Computed values

We ran PBE+D3 on a Se-on-P substitution in tetragonal Al₃PSb₂ in I4̄m2 (1-in-5 replacement) and found that its theoretical widest gap near the Fermi level is 0.798 eV and its theoretical gap between filled and empty levels is 0.000 eV.

When orthorhombic zinc monoantimonide in Pbca is calculated with DFT-PBE, the volume is 25.2 Å³/atom. Measurements on ZnSb (Pbca) find a volume of 24.41 Å³/atom (diffraction).

When hexagonal AlNiMn(112̄0) in P6₃/mmc (4.1 Å thick film) is calculated with DFT-PBE, the surface energy is 1.82 J/m2.

We ran TPSS on a P-on-O substitution in stishovite (silicon(IV) oxide) in P4₂/mnm (1-in-16 replacement) and found that its net spin moment of the cell is 1 μB and its largest spin moment on one atom is 0.350 μB.

When TiGe3O8 in Imm2 is calculated with MACE-MPA-0 (machine-learned potential), the formation energy is -1.96 eV/atom.

When tetragonal calcium wolframate is calculated with DFT-PBEsol, the lattice constant a is 5.223 Å, the lattice constant c is 11.25 Å, the density is 6.230 g/cm³, the mean distance to the nearest neighbour is 1.897 Å and the mean distance from Ca to its 8 nearest neighbours is 2.435 Å. Experiment gives it a = 5.242, c = 11.372 Å (scheelite, 298 K, X-ray diffraction) and a density of 6.12 g/cm³ (tetragonal, 293 K, X-ray density).

We ran DFT-r2SCAN on monoclinic InPt₄Sb(0 1 0) in C2/m (4.0 Å thick film) and found that its work function is 4.82 eV.

We ran DFT-PBEsol on orthorhombic ordered Si₁.₅Ge₀.₅C in Pmm2 and found that its density of states within about 0.4 eV of the Fermi level is 0.138 states/eV per atom.

We ran PET-OMat-S+D3(BJ) (machine-learned potential) on a neutral Se-site vacancy (next to 3 Sb and 3 Sc) in monoclinic ScSb₃Se₄Te₂ in Cm (relative to the pure elements, supercell of 30 atoms) and found that its formation energy is 2.48 eV.

We ran DFT-PBE on orthorhombic Nb₃CN₂ in Immm and found that its density of states within about 0.2 eV of the Fermi level is 0.422 states/eV per atom.

We ran vdW-DF on monoclinic ordered Ge₀.₈Si₀.₂(1 0 0) in C2/m (slab thickness 17.2 Å, H-passivated) and found that its electron affinity is 3.76 eV.

We ran r²SCAN+rVV10 on a Ga-on-Co substitution (14-fold site) in tetragonal Co₃Ru₂Si₅ in P4/mmm (1-in-12 replacement) and found that its density of states within about 0.4 eV of the Fermi level is 0.426 states/eV per atom.

When a freestanding sheet of beta-indium(II) selenide in P6₃/mmc (3L) is calculated with PBE+D3(BJ), the ionization energy is 5.52 eV.

We ran PBE+D3(BJ) on neutral Nb on the W site (site 3 of 3) in orthorhombic W₃NbS₈ in Pmm2 (periodic cell with 24 atoms) (remark: doubtful) and found that its density of states within about 0.4 eV of the Fermi level is 0.346 states/eV per atom.

We ran DFT-HSE06 on a Bi-on-Te substitution in trigonal Cd₃S₂Te in P3m1 (-3% biaxial strain in the (0001) plane (indexed on the ordered cell), 1 in 4) (remark: doubtful) and found that its net spin moment of the cell is 0.014 μB and its largest spin moment on one atom is 0.003 μB.

We ran PBE+D3(BJ) on monoclinic ordered In₀.₇₅Ga₀.₂₅Se₀.₅S₀.₅ in Pm and found that its bulk modulus is 29 GPa.